- SnSrF6 (#225), (001) surface, 13.1 Å film: HSE06 theoretical band gap 7.49 eV
- Al3Ag2La (#191), point defect Y(La), 1 in 9: PBEsol mean density of states in a window of roughly ±0.4 eV centred on E_F 0.300 states/eV per atom
- Ba2AuN (R-3m), (11-20) surface, 10.0 Å film: WC ionization potential (IP) 2.11 eV
- SnPb4STe4 (#8): HSE06 theoretical largest eigenvalue gap in the neighborhood of the Fermi level 0.858 eV, theoretical occupied-unoccupied gap 0.858 eV
- HgKSe (#12), (001) surface, 21.7 Å film: WC (remark: doubtful: it includes the strain energy of another functional's geometry) surface energy σ 0.15 J m⁻²
- Mo2STe3 (C2/m), sheet, 2 layers: HLE17 ionization potential (IP) 5.56 eV
- AlGa3P2Sb2 (#25): PBEsol theoretical largest eigenvalue gap in the neighborhood of the Fermi level 0.231 eV, theoretical occupied-unoccupied gap 0.231 eV
- Ir5Co3 (Cmmm): r²SCAN+rVV10 mean density of states in a window of roughly ±0.4 eV centred on E_F 1.094 states/eV per atom, spin polarization around the Fermi energy -14.47 %, highest spin magnetic moment among all atomic sites 1.961 Bohr magnetons
- Al2IrCr (#225), (110) surface, 8.5 Å film: LDA net magnetization 0.81 μ_B/atom
- S (#154): HSE06+D3(BJ) V/N 24.2 Å3/atom; vs observed: S (Fddd): volume = 25.76 Å³/atom (298 K, diffraction)
- GaYF6 (#225), (001) surface, 4.1 Å film: BLYP (remark: doubtful: it includes the strain energy of another functional's geometry) surface energy σ 0.77 J m⁻²
- MnCs2Br6 (#225): PET-OMat-S (machine-learned potential) frequency of the lowest Γ-point optical mode (negative values denote imaginary frequencies) 31.13 cm⁻¹
- Nb3Ta8 (#12), (110) surface, 8.9 Å film: HISS electron work function 4.16 eV
- FeRuP2 (#26), neutral point defect N(i), 32-atom cell, from the pure elements: MACE-MPA-0 (machine-learned potential) defect formation energy 2.01 eV
- AgNCO (#148): HSE06 cell parameter a 16.11 Å, c lattice constant 5.765 Å; vs observed: a = 15.39, c = 5.713 Å (diffraction)
- Sc3GaO (Cmcm): HSE06 mean density of states in a window of roughly ±0.2 eV centred on E_F 0.504 states/eV per atom
- stannite SnCdCu2Te4, point defect P(Te), 1 in 16: LDA (remark: doubtful: it includes the strain energy of another functional's geometry) substitution energy 0.47 eV
- RuCo2Nb3Si3 (#38): optB88-vdW (remark: doubtful: it includes the strain energy of another functional's geometry) ΔE_f -0.55 eV per atom
- In4Ag3CuTe8 (#160): PET-MAD-S 1.6 (machine-learned potential) V/N 33.0 Å3/atom
- Al2InAs2Sb (#6), point defect Ga(In) (next to 3 As and 1 Sb), 1 in 4: r2SCAN substitution energy -0.11 eV
- Y2RuAgC (P4/mmm): BLYP mean density of states in a window of roughly ±0.4 eV centred on E_F 0.465 states/eV per atom
- SnNa2F6 (#162), point defect Pb(Na), 1 in 6: HSE06 (remark: doubtful: it includes the strain energy of another functional's geometry) substitution energy 4.63 eV
- Ga4Ni2CoCa (#166), (11-20) surface, 10.0 Å film: r2SCAN theoretical band gap 0.00 eV
- NbTaTi4P2 (#38): r2SCAN B_0 177 GPa
- Ga4PdIr2Ba (#166), neutral point defect V(Ga) (10-fold site), 32-atom cell, from the pure elements: LDA (remark: doubtful: it includes the strain energy of another functional's geometry) defect formation energy 2.02 eV
- Cr3WHf2 (#166), point defect Zr(Hf), 25% Zr: PBEsol+DMFT highest long-lived on-site d-electron moment in the paramagnetic (PM) phase 0.172 Bohr magnetons, largest unscreened (instantaneous) d-shell local moment 2.045 Bohr magnetons
- AgPt2Sc (#139), neutral point defect Ag(Pt), 32-atom cell, from the pure elements: OFR2 (remark: doubtful: it includes the strain energy of another functional's geometry) defect formation energy 0.94 eV
- MgYSc2Zn4 (R-3m), (10-10) surface, 5.4 Å film: r2SCAN ⟨d_NN⟩ 2.755 Å, separation of the film's two opposite outermost atomic planes 4.836 Å, min. internuclear distance 2.610 Å
- MgO (P63mc), (11-20) surface, 8.1 Å film: vdW-DF theoretical band gap 3.05 eV; vs observed: bulk MgO (NaCl type, Fm-3m): band gap = 8.0 eV
- Y3N2 (R-3m), (11-20) surface, 3.5 Å film: GAM electron work function 2.80 eV
- Sn2Pd4Ca (#140): PET-OMat-S (machine-learned potential) (remark: without LO-TO splitting) maximum zone-center phonon frequency (no LO-TO splitting) 212 cm⁻¹
- V2KBr5Cl (#8): LDA net magnetization 0.56 μ_B/atom